1. PdN₆H₁₂O₄ in C2/m, biaxially strained by +1.2% in the (001) plane: r²SCAN+rVV10 volume 8.7 Å³/atom
2. Ga3Al2P5 in Cm: SevenNet-0 (machine-learned potential) volume 20.9 Å³/atom
3. Sr2TiHfO6 in P4mm: DFT-LDA volume 12.5 Å³/atom
4. SnPbSeTe in R3m, -1.2% [0001] uniaxial strain: DFT-LDA volume 28.6 Å³/atom
5. α-lithium metaaluminate in R3̄m: PBE+D3(BJ) volume 8.0 Å³/atom; vs measured: LiAlO2 (P41212): volume = 10.52 Å³/atom (diffraction)
6. Be₃C₂Ge in P6₃/mmc: GGA-PBEsol volume 8.6 Å³/atom
7. GaAlO₃ in R3c, pressure: 2.5 GPa: r²SCAN+rVV10 volume 8.9 Å³/atom
8. willemite-II trisilicon tetranitride, biaxially strained by +1% in the (111) plane: SevenNet-l3i5+D3(BJ) (machine-learned potential) volume 9.7 Å³/atom; vs measured: unstrained Si3N4 (P63/m): volume = 10.39 Å³/atom (150 K, diffraction)
9. ScAlO3 in R3c: r²SCAN volume 9.8 Å³/atom; vs measured: ScAlO3 (Pnma): volume = 9.30 Å³/atom (293 K, diffraction)
10. ordered Ta₀.₅Nb₀.₅Co₃ in P4/mmm: WC volume 11.6 Å³/atom
11. FePdB₂ in Amm2, biaxially strained by +1.2% in the (001) plane: GGA-PBE volume 9.4 Å³/atom
12. GeBiSbS₄ in I4̄m2: vdW-DF-C09 volume 23.9 Å³/atom
13. CrMoN₂ in P3̄m1, +0.75% [11̄00] uniaxial strain: GGA-PBEsol volume 8.9 Å³/atom
14. Mg₂CdPAs in P3m1: PET-OMAD-S (machine-learned potential) volume 20.4 Å³/atom
15. cubic perovskite barium titanium oxide: PET-MAD-S 1.6 (machine-learned potential) volume 12.7 Å³/atom; vs measured: volume = 13.61 Å³/atom (diffraction)
16. ordered Ge₀.₅Sn₀.₅Se₂ in Imma: GGA-PBE volume 26.0 Å³/atom
17. Bi₂FeAlO₆ in R3, -1% [0001] uniaxial strain: GGA-PBEsol (remark: not the ground state) volume 11.6 Å³/atom
18. SnZn3O4 in Cm: GGA-PBEsol volume 13.1 Å³/atom
19. CdAc4HgGe2 in R-3m: GGA-PBEsol volume 29.9 Å³/atom
20. cesium thallium trichloride in Fm3̄m, -1% [111] uniaxial strain: GGA-PBE volume 36.4 Å³/atom
21. ordered Na₀.₅Li₀.₅NbO₃ in R3, +1.5% [0001] uniaxial strain: SevenNet-0 (machine-learned potential) volume 12.1 Å³/atom
22. ZnSnN2 in R3m, at 6 GPa: SevenNet-0 (machine-learned potential) volume 13.5 Å³/atom
23. indium gallium zinc oxide in R3m, +2% [112̄0] uniaxial strain: GGA-PBEsol volume 11.8 Å³/atom
24. cubic Li3Bi in Fm-3m: PET-OMat-S (machine-learned potential) volume 19.0 Å³/atom
25. LiMnAs in P4/nmm, +2% [110] uniaxial strain: GGA-PBEsol volume 14.5 Å³/atom
26. MgCdZn2S4 in P3m1: PET-OMAD-S (machine-learned potential) volume 21.4 Å³/atom
27. LaZn3C2 in P6/mmm: r²SCAN+rVV10 volume 13.6 Å³/atom
28. ordered FeSe₀.₅Te₀.₅ in C222: GGA-PBEsol volume 21.7 Å³/atom
29. L12 Ni₃Au: MACE-MPA-0 (machine-learned potential) volume 12.7 Å³/atom
30. PbGe in P-3m1: PET-MAD-S 1.6 (machine-learned potential) volume 32.2 Å³/atom
31. yttrium orthotantalate in P4̄m2: r²SCAN volume 11.4 Å³/atom; vs measured: YTaO4 (P2/c): volume = 12.21 Å³/atom (diffraction)
32. Ni₃Ag₃Al₂ in Pmm2: EAM (force field) volume 15.1 Å³/atom